At the LDA level, a sheet of α-SnSe (1 layer) shows an ionization potential of 4.57 eV. When SnSe (orthorhombic (GeS-type, Pnma)) is measured, the ionisation energy is 4.92 eV ((100) face, XPS secondary cut-off).
At the PBEsol level, a (001) film of Ru2Al3 (about 14 Å thick, with Co for the outermost Al) shows a mean distance to the nearest neighbour of 2.500 Å, a height between the outermost atoms of 12.29 Å and a distance from a replaced site to the nearest atom of the rest of the film of 2.422 Å.
At the r2SCAN level, Ti2SiGeO8 (Immm) (remark: doubtful: two programs disagree under PBEsol) shows a static permittivity of 53.0.
According to r2SCAN, an As-on-S substitution (site 3 of 3) in Lu4S5O (C2) (5% As) has a calculated widest gap near the Fermi level of 1.263 eV and a calculated gap between filled and empty levels of 0.934 eV.
At the GFN1-xTB (tight binding) level, a neutral Ge vacancy defect (site 3 of 9) in ordered Sn0.1Ge0.9 (Cm) (30-atom cell) shows a density of states within about 0.4 eV of the Fermi level of 0.250 states/eV per atom.
At the PBEsol level, WGeSi (Amm2) shows a lattice constant a of 3.253 Å, a lattice constant b of 6.514 Å and a lattice constant c of 16.01 Å.
At the PBEsol level, a B-on-C substitution in SiC (I-4m2) (under +1% of biaxial strain in the (001) plane, 1 in 27) shows a substitution energy of 2.22 eV.
At the PBE+D3(BJ) level, a sheet of TiSn2S4Se2 (Cm) (1 layer) shows an energy of formation of -0.63 eV per atom.
At the r2SCAN level, the (001) surface of AlW2 (Fmmm) (19.6 Å film) shows a density of states within about 0.2 eV of the Fermi level of 0.670 states/eV per atom.
According to PBE, a Zn-on-Cu substitution (site 2 of 2) in Cu2S3O12 (R-3) (1 in 4) has a lattice constant a of 8.278 Å, a lattice constant c of 22.47 Å, a mean distance from the doped site to its 6 nearest neighbours of 2.104 Å and a change in volume per atom of -1.083 %.
According to r2SCAN, a sheet of CuBr2 (C2/m) (4 layers) has a calculated band gap of 0.00 eV.
At the PBEsol level, Cu3Al2 (001) (C2/m) (15.5 Å film) shows a surface energy of 1.57 J/m².